Computed values

GGA-PBEsol predicts that Sn$_2$Pd$_2$U [I4/mmm] has an electronic DOS in a window of about ±0.4 eV centered on the Fermi energy of 1.798 states/eV per atom and a maximum spin magnetic moment on a single atom of 2.434 μB.

r²SCAN predicts that Al$_{5}$N$_{3}$As$_{2}$ [No. 5] has an incompressibility of 135 GPa.

HLE16 gives HfZrPdS$_{6}$ [No. 1] (+2% biaxial strain in the (010) plane) (remark: doubtful) an effective mass of electrons of 0.64 m_e.

MACE-MPA-0 (machine-learned potential) predicts that NbCo3 [R-3m] has a volume of 12.2 Å³/atom.

GW (G₀W₀@HSE06) predicts that Al2Hf2O7 [C2/m] has a calculated band-gap energy of 5.94 eV.

GGA-PBEsol gives D019 Fe$_{3}$Ga [No. 194] (+1.5% biaxial strain in the (0001) plane) a net magnetization of 1.61 μB/atom.

GGA-PBEsol gives L10 FePt a formation energy per atom of -0.20 eV per atom. Measurements on FePt (P4/mmm) find a formation enthalpy of -0.238 eV per atom (give or take 0.02).

HISS gives NiPd$_{4}$In [No. 65] (remark: doubtful: it relaxed to a cell whose proportions differ from the given one's by over 8%) a calculated band-gap energy of 0.00 eV.

r²SCAN gives tetragonal Zn$_{3}$P$_{2}$ (at 10 GPa) a hole effective mass (harmonic mean over directions) of 0.239 m_e.

SevenNet-0 (machine-learned potential) gives PdTa$_{2}$O$_{6}$ [No. 65] (remark: without LO-TO splitting) a highest-frequency Γ mode without LO–TO splitting of 837 cm^-1.

N12 gives PbZn$_{4}$S$_{3}$Se$_{2}$ [No. 12] (remark: doubtful: it includes the strain energy of another functional's geometry) a formation energy per atom of -0.39 eV per atom.

AK13 gives Y$_{2}$ScBiS$_{6}$ [No. 12] (on the lattice of Y2LuScS6) a hole effective mass (harmonic mean over directions) of 0.863 m_e.

r²SCAN gives YCo [Cmcm] an electronic DOS in a window of about ±0.2 eV centered on the Fermi energy of 0.964 states/eV per atom and an avg. Fermi velocity v$_{F}$ of 1.820 10⁵ m/s.

GGA-PBEsol predicts that In4GaP3As2 [Cm] (remark: doubtful: the gap is so narrow that the bands may be inverted) has a hole effective mass (harmonic mean over directions) of 0.060 m_e.

PBE0 gives In$_{3}$GaPAs$_{3}$ [No. 156] (-1.5% biaxial strain in the (0001) plane) a calculated band-gap energy of 1.28 eV.

GGA-PBEsol predicts that LaScAg$_{2}$Cd$_{2}$Sb$_{4}$ [No. 156] has a formation energy per atom of -0.41 eV per atom.